Calculated properties

r²SCAN gives the point defect C(N) (next to 3 Sc and 3 Y) in N2ScY (C2/m) (8.33% C) (remark: doubtful: the moment doesn't fit the electron count, so bands are partly filled on this k-mesh) a cell spin magnetic moment of 0.630 Bohr magnetons and a maximum spin magnetic moment on a single atom of 0.179 Bohr magnetons. PBE+D3(BJ) predicts that the point defect C(N) (site 6 of 8) in Ge5N8Si (Cc) (1 in 16) has a cell spin magnetic moment of 1 Bohr magnetons and a maximum spin magnetic moment on a single atom of 0.785 Bohr magnetons. PBE predicts that CoCuSn(11-20) surface (P63/mmc) (4.2 Å film) has an E_vac − EF of 4.12 eV. HSEsol gives LiPSe2Te2Zn (C2) a calculated electronic band gap of 1.62 eV. PBEsol predicts that the point defect Si(In) (4-fold site) in CIn2S (P3m1) (under +1% of biaxial strain in the (0001) plane (on the ordered crystal's own axes), 1 in 18) has a unit cell dimension a of 3.828 Å, a unit-cell edge length c of 6.551 Å, a mean nearest-neighbor distance dNN of the dopant site of 1.799 Å and a relative change in mean atomic volume of -0.550 %. PBE gives CGe7 (P-43m) a DOS within ~0.4 eV of EF of 0.129 states/eV per atom. r²SCAN gives the point defect Cd(Al) in AlAsGa2Sb2 (P3m1) (1 in 4) a substitutional energy of 0.99 eV. LAK predicts that the neutral point defect Sb(Bi) in Bi3SbY4 (Pm-3m) (32-atom cell, from the pure elements) (remark: doubtful: it includes the strain energy of another functional's geometry) has a formation energy E_f of -0.69 eV. PBE gives BaMg2P2(11-20) surface (P-3m1) (11.0 Å film) a valence band maximum below the vacuum level of 3.94 eV. When BCo3NiY (P6/mmm) is measured, the saturation moment per atom is 0.283 μB. PBEsol predicts that BCo3NiY (P6/mmm) (remark: doubtful) has a magnetic moment per atom of 0.00 μB per atom. vdW-DF gives N3Ti2V(110) surface (I4/mmm) (8.3 Å film) a specific surface energy of 1.30 J/m². PBE+D3(BJ) gives CGeSiSn (P3m1) a DOS within ~0.4 eV of EF of 0.091 states/eV per atom. LDA predicts that Al3Rh(110) surface (P4/mmm) (8.1 Å film) has a calculated electronic band gap of 0.00 eV. PBE predicts that AgCuSn (I4/mmm) (remark: without LO-TO splitting) has a highest Γ-point phonon frequency of 166 cm-1. PET-OMAD-S (machine-learned potential) predicts that Al2AsP (P21/m) has a bulk modulus of 67 GPa. When KNaSe (Pnma) is measured, the volume is 28.00 Å³/atom (diffraction). r²SCAN+D3(BJ) gives KNaSe (F-43m) a mean atomic volume of 31.5 Å^3/atom. PET-OMat-S+D3(BJ) (machine-learned potential) gives the (110) surface of zinc-blende GaSb (F-43m) (8.8 Å film) a specific surface energy of 0.67 J/m². PBE+D3(BJ) gives the neutral point defect H(i) in cubic F3RbZn (35-atom cell, from the pure elements) (remark: doubtful: it includes the strain energy of another functional's geometry) a formation energy E_f of 3.32 eV. PBE predicts that a neutral In vacancy (site 2 of 3) in YSc2In3N6 (Cm) (24-atom cell) has a mean outward displacement of first-shell atoms from the defect site of 0.121 Å and a maximum atomic displacement in the host lattice of 0.162 Å. TPSS predicts that AuBeSb (Cmc21) has a DOS within ~0.4 eV of EF of 0.160 states/eV per atom. PBE+D3(BJ) predicts that AlGaO3 (R3m) has a mean atomic volume of 10.4 Å^3/atom. SevenNet-l3i5 (machine-learned potential) predicts that As3O12Pb2Sb (P312) has an isotropic shear modulus μ (Hill approximation) of 47.61 GPa, a modulus of elasticity (Hill average) of 123.7 GPa, a highest Γ-point phonon frequency of the simulation cell of 699.5 cm-1, a polycrystalline Poisson's ratio ν (Hill average) of 0.299, a vL (polycrystal) of 5.099 km s⁻¹ and a transverse sound velocity vt of the polycrystalline aggregate of 2.731 km s⁻¹. PBE gives the point defect O(N) in GaN (Cmc21) (under +1.5% of biaxial strain in the (11-20) plane, 1 in 16) a unit cell dimension a of 3.213 Å, a b lattice parameter of 5.656 Å, a unit-cell edge length c of 5.320 Å, an average distance from the dopant site to its 4 nearest neighbors of 2.066 Å and a relative change in mean atomic volume of 0.686 %. PBEsol predicts that AlInPSb (R3m) has a mean atomic volume of 27.2 Å^3/atom.